{"formula": "Pd2InAs", "sg": "Pmn2_1, no. 31", "case": "(100) surface plane, 3.5 Å film", "xc": "r2SCAN", "electronic density of states near the Fermi level (within about 0.2 eV) [states/eV per atom]": 0.589}
{"formula": "Pb2WO5", "sg": "C2/m, no. 12", "xc": "PBEsol", "a-axis lattice constant [Å]": 14.16, "lattice constant b [Å]": 5.812, "lattice parameter c [Å]": 7.337, "conventional-cell β [°]": 112.7, "observed": "a = 14.213, b = 5.801, c = 7.348 Å (single crystal, 297 K, single-crystal X-ray diffraction, on the paper's own axes)"}
{"formula": "GaAlAs2", "sg": "P3m1, no. 156", "case": "Ti substituting for Ga (TiGa) (site 3 of 3), 1 in 9", "xc": "PBEsol", "a-axis lattice constant [Å]": 4.017, "lattice parameter c [Å]": 19.83, "average distance from the dopant site to its 4 nearest neighbors [Å]": 2.483, "change in average atomic volume [%]": 0.485}
{"formula": "hexagonal Laves phase YOs2", "case": "Sc substituting for Y (ScY), 25% Sc", "xc": "r2SCAN", "a-axis lattice constant [Å]": 5.241, "lattice parameter c [Å]": 8.854, "average distance from the dopant site to its 16 nearest neighbors [Å]": 3.127, "change in average atomic volume [%]": -1.825}
{"formula": "ZrNb2", "sg": "Fmmm, no. 69", "case": "(010) surface plane, 9.9 Å film", "xc": "PBE", "avg. NN distance rNN [Å]": 2.834, "vertical distance between the film's topmost and bottommost nuclei [Å]": 7.558, "smallest interatomic separation [Å]": 2.729}
{"formula": "Si5C2Ge3", "sg": "Cm, no. 8", "xc": "PBEsol", "ΔHf [eV per atom]": 0.2}
{"formula": "orthorhombic RuB2", "case": "neutral Ru vacancy defect (VRu), 24-atom cell, Ru-rich", "xc": "LDA", "remark": "doubtful: it includes the strain energy of another functional's geometry", "formation energy [eV]": 4.6}
{"formula": "As", "case": "substitutional P impurity (PAs) in a sheet, 1 in 32", "xc": "PBEsol", "average distance from the dopant site to its 3 nearest neighbors [Å]": 2.369}